GGA-PBEsol predicts that RbNaZnO2 (C2/c) has a hole mass (harmonic mean over directions) of 1.418 m_e. HSE06 hybrid DFT gives trigonal Lu₃PBi₂ (No. 164) (-1.5% biaxial strain in the (0001) plane) a density of states within about 0.2 eV of the Fermi level of 0.166 states/eV per atom. DFT-LDA predicts that tetragonal YAg₂Pb₂ (No. 139) (remark: doubtful: it includes the strain energy of another functional's geometry) has an energy of formation of -0.08 eV per atom. r2SCAN meta-GGA gives tetragonal TiVO₄ (No. 119) (+1.5% biaxial strain in the (001) plane) a lattice constant a of 3.810 Å, a lattice constant c of 9.247 Å, a density of 4.029 g/cm³, a mean distance to the nearest neighbour of 1.932 Å, a shortest distance from Ti to its first shell of neighbours of 1.943 Å and a longest distance from Ti to its first shell of neighbours of 1.990 Å. r2SCAN meta-GGA gives tetragonal Ir₂PtNi (No. 123) a density of states within about 0.2 eV of the Fermi level of 1.151 states/eV per atom and a mean Fermi velocity of 3.937 10⁵ m/s. evGW0@PBEsol predicts that tetragonal Pb₂TiO₄ (No. 139) (at 12 GPa) has a theoretical smallest direct gap of 2.129 eV. GGA-PBEsol predicts that monoclinic Ag₂InGa₄ (No. 12) has a density of states within about 0.2 eV of the Fermi level of 0.326 states/eV per atom. When YTaO4 (P2/c) is measured, the volume is 12.21 Å³/atom (diffraction). MACE-MPA-0+D3(BJ) (machine-learned potential) gives M'-type YTaO₄ a volume of 12.4 Å³ per atom.